MnLi4F8 (space group P2) by PBE+U → largest spin moment on one atom 2.980 μB
Ti4VCN4 (space group Immm), -0.5% biaxial strain in the (001) plane by LDA → density of states within about 0.2 eV of the Fermi level 0.459 states/eV per atom
GaSb (space group P-6m2) by LDA → energy of formation 0.15 eV per atom [measured: GaSb (F-43m): formation enthalpy -41.8 kJ/mol (298 K)]
Zn2STe (space group P3m1), P3m1 order with 12% unlike pairs by PET-MAD-S 1.6 (machine-learned potential) → energy relative to the P3m1 order with 25% unlike pairs -3.104 meV/atom
LiKSe (space group P4/nmm), +1.6% uniaxial strain parallel to [100] by PBE+D4 → calculated smallest direct gap 2.632 eV
InAl2Sb3 (space group P3m1), +0.5% uniaxial strain along [1-100] by PBE → energy relative to the unstrained cell 0.167 meV/atom, uniaxial stress, positive in tension 0.335 GPa
La2ZnSnO6 (space group P4/mmm) by PBEsol → density 7.207 g/cm³, mean distance to the nearest neighbour 2.128 Å, lattice constant a 3.981 Å, lattice constant c 8.111 Å, mean distance from the Sn site to its 2 nearest neighbours 1.990 Å
In6P5As (space group C222) by PET-OMat-S (machine-learned potential) → volume 27.0 Å³ per atom
MoTaSe4, nanosheet, at the lattice parameters of TaMoS4 by PBEsol → mean distance to the nearest neighbour 2.530 Å, height between the outermost atoms 3.479 Å, mean distance from the Se site to its 3 nearest neighbours 2.539 Å
GaLaSrO4 (space group I4mm) by MACE-MPA-0 (machine-learned potential) → volume 13.6 Å³ per atom
PdPtSe2S2, nanosheet by HSE06@PBE (remark: doubtful) → ionization potential 6.39 eV
WSeS (space group P-3m1) by PBE0@PBE → calculated smallest direct gap 2.010 eV [measured: WSeS (alloy, P63/mmc): optical gap 1.77 eV (1 layer, micro-photoluminescence peak)]